First-principles data

## phi-AgIn2 [I4/mcm, #140], at 2 GPa
vdW-DF-cx results
density of states within about 0.2 eV of the Fermi energy: 0.386 states/eV per atom

## ZrCu6Al [P4/mmm, #123], with the lattice vectors of ZrNi6Al
DFT (r2SCAN) results
density of states within about 0.2 eV of the Fermi energy: 0.473 states/eV per atom

## MgRu2B2 [P4/mbm, #127]
DFT (LDA) results
density of states within about 0.2 eV of the Fermi energy: 0.424 states/eV per atom

## BaIr2P2 [I4/mmm, #139]
rev-vdW-DF2 results
density of states within about 0.2 eV of the Fermi energy: 0.524 states/eV per atom

## Zr2VB4 [Immm, #71]
hybrid DFT (HSE06) results
density of states within about 0.2 eV of the Fermi energy: 0.365 states/eV per atom

## MoSi2-type Cr2Al, under uniaxial strain of -1% in the [100] direction
DFT (r2SCAN) results
density of states within about 0.2 eV of the Fermi energy: 0.783 states/eV per atom
mean magnitude of the group velocity on the Fermi surface: 3.004 10⁵ m/s
strain energy: 1.220 meV atom⁻¹
uniaxial stress σ (positive in tension): -3.228 GPa

## Ba2AlSi3 [Imm2, #44]
MS2 results
density of states within about 0.2 eV of the Fermi energy: 0.472 states/eV per atom

## PtPd5 [P-6m2]
SCAN results
density of states within about 0.2 eV of the Fermi energy: 2.009 states/eV per atom

## TiPt2Se6 [P-3m1, #164], at 8 GPa
GFN1-xTB (tight binding) results
density of states within about 0.2 eV of the Fermi energy: 1.176 states/eV per atom

## MnAu2Ga [Fm-3m, #225], under uniaxial strain of -1.2% in the [110] direction
SCAN+rVV10 results
density of states within about 0.2 eV of the Fermi energy: 0.355 states/eV per atom
mean magnitude of the group velocity on the Fermi surface: 9.542 10⁵ m/s
spin polarization P close to the Fermi level: -20.33 %
largest on-site spin moment: 4.118 Bohr magnetons

## SrZn5 [P6/mmm, #191], with the lattice vectors of SrPt5
DFT (PBEsol) results
density of states within about 0.2 eV of the Fermi energy: 0.366 states/eV per atom

## Mn2C [I4/mcm, #140]
mBEEF results
density of states within about 0.2 eV of the Fermi energy: 0.859 states/eV per atom
spin polarization P close to the Fermi level: 40.45 %
largest on-site spin moment: 2.173 Bohr magnetons

## Ti7Al [P4/mmm, #123]
DFT (r2SCAN) results
remark: doubtful: the average over energy may be far from the value at the Fermi level itself, and can even change the other way
density of states within about 0.2 eV of the Fermi energy: 1.183 states/eV per atom

## Mo2Ga2C [P63/mmc, #194]
DFT (PBEsol) results
density of states within about 0.2 eV of the Fermi energy: 0.394 states/eV per atom
Hill-averaged shear modulus GH: 92.24 GPa
E_VRH: 234.2 GPa
single-crystal elastic constant C11: 270.4 GPa
single-crystal elastic constant C12: 77.36 GPa
single-crystal elastic constant C13: 122.8 GPa

## NbVP [P-62m, #189]
WC results
density of states within about 0.2 eV of the Fermi energy: 0.518 states/eV per atom

## YTiB4 [Immm, #71]
hybrid DFT (HSE06) results
density of states within about 0.2 eV of the Fermi energy: 0.188 states/eV per atom

## TaIr [Pnma]
DFT (r2SCAN) results
density of states within about 0.2 eV of the Fermi energy: 0.414 states/eV per atom
energy difference ΔE with respect to the P4/mmm phase: 15.30 meV atom⁻¹

## Zr2TaC3 [Immm, #71]
DFT (LDA) results
density of states within about 0.2 eV of the Fermi energy: 0.254 states/eV per atom

## B2 cobalt monoaluminide, (111) biaxial strain, ε = +1%
MS-PBEl results
density of states within about 0.2 eV of the Fermi energy: 0.423 states/eV per atom
mean magnitude of the group velocity on the Fermi surface: 2.807 10⁵ m/s
strain energy: 3.097 meV atom⁻¹
average in-plane normal stress (+ tensile, − compressive): 4.406 GPa

## AgCdSeF [P4/nmm, #129], with the lattice vectors of AgPbSeF
hybrid DFT (HSE06) results
density of states within about 0.2 eV of the Fermi energy: 0.130 states/eV per atom

## Ti4AsSiN2 [P-6m2, #187], with the lattice vectors of Ti4AuSiN2
DFT (PBEsol) results
density of states within about 0.2 eV of the Fermi energy: 0.563 states/eV per atom

## ordered Ta3Te1.5S0.5 [Amm2, #38], under uniaxial strain of -3% in the [010] direction, other dimensions fixed
MGGAC results
density of states within about 0.2 eV of the Fermi energy: 0.548 states/eV per atom

## MgPb5 [P-62m]
hybrid DFT (HSE06) results
density of states within about 0.2 eV of the Fermi energy: 0.492 states/eV per atom

## TaMo3 [Fm-3m, #225]
rev-vdW-DF2 results
density of states within about 0.2 eV of the Fermi energy: 0.503 states/eV per atom
mean magnitude of the group velocity on the Fermi surface: 6.812 10⁵ m/s

## AuInSn [Ima2, #46]
vdW-DF-C09 results
density of states within about 0.2 eV of the Fermi energy: 0.420 states/eV per atom

## NiPtAl2 [P4/mmm], -1.6% uniaxial strain along [001]
GAM results
density of states within about 0.2 eV of the Fermi energy: 0.395 states/eV per atom
mean magnitude of the group velocity on the Fermi surface: 7.111 10⁵ m/s
strain energy: 0.633 meV atom⁻¹
uniaxial stress σ (positive in tension): -1.141 GPa

## AgIn2BiS2 [I-4m2, #119]
DFT (PBEsol) results
density of states within about 0.2 eV of the Fermi energy: 0.169 states/eV per atom
Hill-averaged shear modulus GH: 12.34 GPa
E_VRH: 34.22 GPa
single-crystal elastic constant C11: 75.39 GPa
single-crystal elastic constant C12: 37.14 GPa
single-crystal elastic constant C13: 43.79 GPa

## L12 FePt3, (001) biaxial strain, ε = -1.6%
r2SCAN+SOC results
remark: not the ground state
density of states within about 0.2 eV of the Fermi energy: 0.743 states/eV per atom
largest on-site spin moment: 3.483 Bohr magnetons
highest atom-resolved orbital moment mL in absolute value: 0.075 Bohr magnetons
observed: unstrained FePt3 (Pm-3m): ordered moment = 3.3 μB (for Fe, neutron diffraction)

## Ga2BN2Sb [Cm, #8]
DFT (r2SCAN) results
density of states within about 0.2 eV of the Fermi energy: 0.131 states/eV per atom

## V4WRu [Cmmm, #65]
MS-PBEl results
density of states within about 0.2 eV of the Fermi energy: 0.494 states/eV per atom

## Zr2VTiSi4 [Pm, #6]
DFT (LDA) results
density of states within about 0.2 eV of the Fermi energy: 0.542 states/eV per atom

## HfCoP [P-62m, #189], with the lattice vectors of NbCoP
hybrid DFT (HSE06) results
density of states within about 0.2 eV of the Fermi energy: 0.357 states/eV per atom